ZrPtGe2 (100) [Pmn2_1], 8.2 Å thick film
functional: MS2
work function: 4.16 eV

SnGe3 [P3m1], neutral interstitial H, Ge-rich environment, 36 atoms per supercell
functional: PBEsol
defect formation energy: 1.01 eV

WMoTe4 [P2_1/m]
functional: PBE+D3(BJ)
density of states within about 0.4 eV of the Fermi level: 0.335 states/eV per atom

Ga4As3P [P-43m], neutral vacancy on the As sublattice, 32-atom host supercell
functional: PBE+D3
remark: doubtful
net spin moment of the cell: 0.135 μB
largest spin moment on one atom: 0.007 μB

hexagonal TiB2
functional: SevenNet-0 (machine-learned potential)
volume: 8.6 Å³/atom
observed: volume 8.59 Å³/atom (diffraction)

1H-CaAlSi (11-20), 10.5 Å thick film
functional: PBEsol
remark: doubtful: it includes the strain energy of another functional's geometry
surface energy: 1.14 J/m2

CoNiB2 (010) [Amm2], 7.3 Å thick film
functional: PET-OMat-S (machine-learned potential)
surface energy: 2.74 J/m2

HfZrS4 [C2/m], sheet, 1 layer
functional: LDA
ionization energy: 6.52 eV

PbF4 [I4/mmm], isolated sheet, 1L
functional: r2SCAN+D3(BJ)
mean distance to the nearest neighbour: 2.036 Å
height between the outermost atoms: 3.905 Å
lattice constant a: 4.321 Å

RhIr3O8 [Cmmm], substitutional N on the O site (site 2 of 3), 1 out of 16
functional: PBE
density of states within about 0.4 eV of the Fermi level: 0.454 states/eV per atom

Mn3Ir [P63/mmc]
functional: PET-OMAD-S (machine-learned potential)
volume: 11.2 Å³/atom

alpha-NiS [P6_3/mmc]
functional: r²SCAN
density of states within about 0.4 eV of the Fermi level: 0.676 states/eV per atom

NaLiMn2O4 [Pmm2]
functional: PBEsol
lattice constant a: 2.829 Å
lattice constant b: 4.740 Å
lattice constant c: 6.040 Å

CdInAlO4 [R3m]
functional: PW91
mean electron mass: 0.21 m_e

Cs4LiAgV2O8 [Cm]
functional: PBEsol
energy of formation: -2.09 eV/atom

InN (110) [F-43m], 7.1 Å thick film
functional: PBEsol
ionization energy: 5.32 eV

WMoS4, isolated sheet
functional: PBE
electron affinity: 3.99 eV

CrPS4 [C2/m]
functional: rev-vdW-DF2
energy of formation: -0.53 eV/atom

Ti3Ag [Pm-3m]
functional: PBEsol
lattice constant a: 4.037 Å
density: 6.348 g/cm³
mean distance to the nearest neighbour: 2.854 Å
shortest distance between two atoms: 2.854 Å

quartz-type GeO2
functional: RPBE
remark: doubtful: it includes the strain energy of another functional's geometry
energy of formation: -1.47 eV/atom
observed: formation enthalpy -1.917 eV/atom (hexagonal)

NiGaS2Br2, sheet
functional: r²SCAN
density of states within about 0.4 eV of the Fermi level: 0.312 states/eV per atom
spin polarisation near the Fermi level: 40.70 %
largest spin moment on one atom: 0.222 μB

Na4Ag4SeSTe2 [I4mm], neutral Na vacancy (next to 4 Ag, 1 Se and 4 Te), 24-atom cell, from the pure elements
functional: PBEsol
defect formation energy: 1.80 eV

CdZn2SSe2 (010) [Cm], 8.1 Å thick film
functional: PBE
ionization energy: 5.81 eV

Mn2ZnS3 [Immm]
functional: PBEsol
remark: not the ground state
computed band gap: 0.00 eV